GGA-PBEsol gives trigonal MgZn2Se3 (No. 156) a softest optical mode frequency at q = 0 (negative if unstable) of 29.64 cm^-1.
mBJ predicts that rhombohedral Bi2FeAlO6 (No. 146) (+3% biaxial strain in the (0001) plane) (remark: not the ground state) has a magnetization M of 0.5 μB per atom.
GGA-PBE gives cubic K2BiNbO6 (No. 225) (remark: without LO-TO splitting) a highest phonon wavenumber at q = 0 (without LO–TO splitting) of 710 cm^-1.
GGA-PBE gives SrCaTiO4 (I4mm) (-3% biaxial strain in the (001) plane) (remark: doubtful) a m_e* of 0.57 mₑ.
GGA-PBEsol gives orthorhombic MgSn2Cd2S5 (No. 44) an atomic volume of 21 A^3/atom.
HSE predicts that trigonal Sn2PtS4Se2 (No. 156) (at 1 GPa) has a calculated band gap of 0.6 eV.
vdW-DF-C09 predicts that TiMoN2 (P-6m2) has an average DOS within approximately ±0.2 eV of the Fermi level of 0.345 states/eV per atom and a mean magnitude of the group velocity on the Fermi surface of 2.088 10⁵ m/s.
GGA-PBE predicts that orthorhombic HfTa2Nb2C5 (No. 44) (+1% biaxial strain in the (001) plane) has an average DOS within approximately ±0.2 eV of the Fermi level of 0.302 states/eV per atom, an E_strain of 4.162 meV per atom and an average in-plane stress (tensile positive) of 6.193 GPa.
BKS (force field) gives beta-quartz SiO2 a ΔE relative to Pccn of -17.52 meV per atom.
r²SCAN gives a sheet of WPI (remark: doubtful) a workfunction of 5.0 eV.
DFT-LDA predicts that GaTaO4 (P1) has a m_e* of 0.73 mₑ.
DFT-LDA predicts that orthorhombic Sn2CGe (No. 25) (at 1.5 GPa) has an average DOS within approximately ±0.2 eV of the Fermi level of 0.291 states/eV per atom and a mean magnitude of the group velocity on the Fermi surface of 7.977 10⁵ m/s.
DFT-LDA predicts that inverse Heusler Ti2CoSi has an atomic volume of 13 A^3/atom.
PET-OMat-S (machine-learned potential) gives Co2PtPd (Cmmm) (+1% uniaxial strain along [001]) an atomic volume of 13 A^3/atom.
PET-OMat-S+D3(BJ) (machine-learned potential) gives tetragonal Ga2S2Te (No. 109) (at 2 GPa) an atomic volume of 23 A^3/atom.
GW (G0W0 from PBE) gives rhombohedral KBe2BO3F2 (No. 155) (at 5 GPa) a calculated band gap of 10.4 eV. When KBe2BO3F2 (R32) at ambient pressure is measured, the optical gap is 8.43 eV (UV absorption edge).
GGA-PBE gives rutile NbO2 (P42/mnm) an atomic volume of 12 A^3/atom. As measured, NbO2 (I41/a) has a volume of 11.59 Å³/atom (diffraction).
GGA-PBEsol predicts that hexagonal Mg2Pt (No. 180) (-2% biaxial strain in the (10-10) plane) has an average DOS within approximately ±0.4 eV of the Fermi level of 0.339 states/eV per atom, an E_strain of 8.091 meV per atom and an average in-plane stress (tensile positive) of -3.596 GPa.
GGA-PBEsol gives rhombohedral Y3AlO6 (No. 146) (-1.2% uniaxial strain along [11-20]) (remark: doubtful) a hole effective mass (harmonic mean over directions) of 2.141 mₑ.
r²SCAN gives monoclinic CoPt2PdSi4 (No. 6) (remark: doubtful: it includes the strain energy of another functional's geometry) a heat of formation of -0.6 eV/atom.
DFT-LDA predicts that monoclinic GeBiSbTe4 (No. 3) (+2.4% biaxial strain in the (001) plane, other dimensions held) has an E_strain of 9.837 meV per atom and an average in-plane stress (tensile positive) of 1.925 GPa.
GGA-PBEsol gives gamma′-Ni4N (-1% biaxial strain in the (110) plane) a magnetization M of 0.3 μB per atom.
EAM (force field) gives cubic W15Co (No. 221) (remark: without LO-TO splitting) a highest phonon wavenumber at q = 0 (without LO–TO splitting) of 241 cm^-1.
r²SCAN gives HfMoO5 (C2/m) (Cm order with 86% unlike pairs) (remark: doubtful) a hole effective mass (harmonic mean over directions) of 1.981 mₑ.
r²SCAN gives rhombohedral BAlAsSb (No. 160) a m_e* of 0.33 mₑ.
DFT-LDA predicts that Mg3CdS4 (P-43m) (-4.5% biaxial strain in the (111) plane, other dimensions held) has a hole effective mass (harmonic mean over directions) of 0.583 mₑ.
DFT-LDA gives hexagonal MnB2 (No. 191) (+0.8% biaxial strain in the (0001) plane) an average DOS within approximately ±0.4 eV of the Fermi level of 0.337 states/eV per atom and a largest local spin magnetic moment μ_spin of 1.991 Bohr magnetons. In experiments on unstrained MnB2 (P6/mmm), the ordered moment is 2.6 μB (for Mn, 77 K).
r²SCAN gives monoclinic V2WCN2 (No. 6) a ρ_calc of 9.022 g/cm^3, an average nearest-neighbour interatomic distance of 1.960 angstrom, an a-axis lattice constant of 4.958 angstrom, a lattice parameter b of 2.767 angstrom, a length of lattice vector c of 5.023 angstrom and a lattice angle β of the conventional cell of 119.5 °.
GGA-PBEsol predicts that monoclinic Cr2AlAs (No. 4) (+1.5% biaxial strain in the (100) plane) has an atomic volume of 13 A^3/atom.
GGA-PBEsol gives tetragonal ordered PbHf0.5Ti0.5O3 (No. 123) an atomic volume of 13 A^3/atom.
MACE-MPA-0 (machine-learned potential) gives tetragonal InAlNSb (No. 115) an atomic volume of 21 A^3/atom.
PBE0@PBE predicts that YBi2O4Cl (P4/mmm) (+0.75% biaxial strain in the (110) plane) has a calculated band gap of 3.1 eV. As measured, unstrained YBi2O4Cl (P4/mmm) has a band gap of 2.5 eV (powder, diffuse reflectance).